Computed values

SnGeSc4Se8 [R3m] was studied in PBEsol, where its density ρ equals 4.603 g cm⁻³, its average distance from each atom to its closest neighbor equals 2.610 Å, its lattice parameter a equals 7.804 Å, its c equals 20.58 Å and its average distance from the Sc site to its first coordination shell equals 2.675 Å.

Within TPSSh, Al2GaInN3P [Imm2] (remark: doubtful: it includes the strain energy of another functional's geometry) is found to have an energy relative to the Cm ordering of 7.072 meV/atom.

Within HSE06, ordered YAs0.5Sb0.5 [P3m1] (remark: doubtful: it includes the strain energy of another functional's geometry) is found to have an energy relative to the P63/mmc ordering of 36.56 meV/atom.

Within PET-OMat-S (machine-learned potential), Co2Lu2Y2Mg3 [C2/m] (75% unlike-species pairs, C2/m ordering) is found to have a B_0 of 46 GPa.

FePd4 [I4/m] (spins parallel) was studied in PBEsol, where its computed VBM–CBM gap equals 0.00 eV.

Pd2AsTe3 [P-3m1] was studied in PET-OMat-S (machine-learned potential), where its softest optical mode frequency at q = 0 (negative if unstable) equals 51.20 cm^-1.

Within PET-OMat-S (machine-learned potential), NiFe2Hf3 [I4/mmm] (67% unlike-species pairs, I4/mmm ordering) is found to have a ΔH_f of -0.35 eV per atom.

Within TASK, Sn2Pb4S3Te3 [P3m1] (remark: doubtful) is found to have a CBM effective mass of 0.18 m0.

Within r2SCAN, U2Rh2Sn [P4/mbm] (+1.5% biaxial strain in the (001) plane) is found to have a magnetic moment of 0.79 μ_B/atom.

GaCu2AuLu4 [R-3m] was studied in MACE-MPA-0 (machine-learned potential) (remark: without LO-TO splitting), where its highest-frequency Γ mode without LO–TO splitting equals 125 cm^-1.

Within revTPSS, Mo2As2P [Cm] (remark: doubtful: it includes the strain energy of another functional's geometry) is found to have a ΔH_f of -0.33 eV per atom.

CoNbHfSi2 [C2/m] was studied in PET-OMat-S (machine-learned potential), where its ΔH_f equals -0.76 eV per atom.

Within PBEsol, IrSc6TeSe [P-62c] is found to have a volume of 20.4 A^3/atom.

ordered Mg0.25Hg0.75S [R3m] (ε_biax = +4.5% in the (11-20) plane) was studied in PBE0-1/3, where its computed smallest valence-to-conduction band gap at the same k-point equals 1.832 eV.

Within r2SCAN, PbAg2CaSSe3 [P1] (P = 2 GPa) is found to have a computed VBM–CBM gap of 0.00 eV.

Hg4CdZnS2Se4 [Cm] (ε_biax = +4.5% in the (100) plane) was studied in vdW-DF2, where its E(ε) − E(0) equals 19.78 meV/atom and its average in-plane normal stress (+ tensile, − compressive) equals 2.286 GPa.

Within r2SCAN, WCs3O8 [I-42m] is found to have an electronic DOS in a window of about ±0.4 eV centered on the Fermi energy of 0.387 states/eV per atom.

Within SevenNet-0 (machine-learned potential), Pt9Fe7 [I4/mmm] (remark: not the ground state) is found to have a volume of 14.1 A^3/atom.

Experimentally, unstrained Hg7O3Cl2 (Pbcm) has a volume of 22.02 Å³/atom (diffraction). Within CHGNet 0.3.0 (machine-learned potential), hanawaltite (Hg7O3Cl2) (ε_biax = -2% in the (001) plane) is found to have a volume of 25.3 A^3/atom.

Experiment gives unstrained Se (hexagonal, P3121) a band gap of 1.74 eV (300 K, direct). Se [C2/c] (+1% biaxial strain in (001), no Poisson relaxation) was studied in rev-vdW-DF2, where its computed VBM–CBM gap equals 0.69 eV.

In experiments on unstrained SiC (3C, F-43m), the smallest direct gap is 6.0 eV (298 K). Within PBEsol, 6H-SiC (shear strain of +2.25% between the [1-100] and [11-20] directions) is found to have a computed smallest valence-to-conduction band gap at the same k-point of 2.950 eV.

Within r²SCAN-L, Ga2Ru [P4/mmm] is found to have a volume of 17.0 A^3/atom.

Within PBEsol, cubic PbCsCl3 [Pm-3m] (remark: without LO-TO splitting) is found to have a highest-frequency Γ mode without LO–TO splitting of 135 cm^-1.

Within HSE06, NaHg2GaS4 [C2] (remark: doubtful: it includes the strain energy of another functional's geometry) is found to have an energy relative to the I-42m ordering of 23.56 meV/atom.

Al2NiIr2MnSc2 [P-4m2] was studied in LDA, where its magnetic moment equals 0.19 μ_B/atom.

Hf3Nb3GeSi2 [P-62m] was studied in GAM, where its electronic DOS in a window of about ±0.2 eV centered on the Fermi energy equals 0.567 states/eV per atom.

Ni5Co3 [Pmm2] was studied in PBEsol, where its electronic DOS in a window of about ±0.2 eV centered on the Fermi energy equals 1.239 states/eV per atom, its DOS spin polarization near E_F equals -74.23 % and its maximum site-projected spin moment equals 1.716 μ_B.

Within HSE12, In4Mn3PdY2 [P-4m2] is found to have a volume of 22.9 A^3/atom.

An atomically thin sheet of Sn3S4Se2 (in-plane ε_xx = ε_yy = +3%) was studied in PBEsol+D3 (remark: doubtful), where its CBM effective mass equals 0.38 m0.

Within PET-OMAD-S+D3(BJ) (machine-learned potential), RbMg4Sb3 [P4/mmm] is found to have a ΔH_f of -0.47 eV per atom.

ordered Sn0.6Ge0.1Si0.3 [R3m] was studied in HSE06, where its computed VBM–CBM gap equals 0.00 eV.

Within HSE06, Mg6Si2NF [Fm-3m] is found to have a ΔH_f of -0.66 eV per atom.